Simulation summary

compound & symmetry & theory & ΔH$_f$ [eV atom⁻¹] & expt. \\
\hline
Ti$_6$CCl$_{12}$ & R$\bar{3}$ & r²SCAN+rVV10 & -1.88 & - \\
SnNi$_4$Sm & F$\bar{4}$3m & r²SCAN & -0.29 & - \\
ordered BSe$_{0.5}$S$_{0.5}$ & P$\bar{3}$m1 & r²SCAN+D4 & -0.31 & - \\
Cu$_5$TlSe$_3$ & P4/mmm & r²SCAN & -0.15 & - \\
Hg$_2$Ti$_3$C$_2$ & R$\bar{3}$m & r²SCAN & -0.71 & - \\
Pb$_2$Rh$_2$Cs & I4/mmm & PBE & -0.04 & - \\
Pb$_3$Br$_2$F$_4$ & I4/mmm & r²SCAN & -2.10 & - \\
Ba$_2$SiTe$_4$ & P2$_1$/m & r²SCAN+rVV10 & -1.28 & - \\
CoLiAs & P4/nmm & r²SCAN+rVV10 & -0.46 & - \\
CuYbC & C2/m & r²SCAN+rVV10 & -0.22 & - \\
AlRuU & P$\bar{6}$2m & PBE & -0.36 & - \\
ScTiV2Ge2 & P4mm & r²SCAN & -0.63 & - \\
cotunnite-type PbBr$_2$ & - & r²SCAN+rVV10 & -1.05 & formation enthalpy -66.2 kcal/mol (PbCl2 type, 298 K) \\
Ba$_3$Si$_4$H$_2$ & R$\bar{3}$m & r²SCAN+rVV10 & -0.48 & - \\
AlZnPt$_2$ & Fm$\bar{3}$m & r²SCAN & -0.81 & - \\
PbHfO4 & P2/c & r²SCAN+rVV10 & -2.42 & - \\
NdLiSe$_2$ & I4$_1$/amd & r²SCAN+rVV10 & -1.90 & - \\
rhombohedral TiBaO$_3$ & - & r²SCAN+rVV10 & -3.49 & TiBaO3 (P4mm): formation enthalpy -394.8 kcal/mol \\
rhombohedral KNbO3 & R3m & r²SCAN & -2.78 & KNbO3 (orthorhombic perovskite, Amm2): formation enthalpy -1336 kJ/mol (powder, 298 K, oxide melt solution calorimetry with thermochemical cycle) \\
ZrCuKSe$_3$ & Cmcm & r²SCAN+rVV10 & -1.32 & - \\
Ga$_4$NiGd & Cmcm & r²SCAN & -0.56 & - \\
Al$_6$ZnBeAs$_8$ & F$\bar{4}$3m & r²SCAN & -0.44 & - \\
BiNaO$_3$ & Cmcm & r²SCAN & -1.23 & - \\
ordered Na$_2$Ba$_{0.5}$Sr$_{0.5}$O$_2$ & P$\bar{3}$m1 & r²SCAN & -1.95 & - \\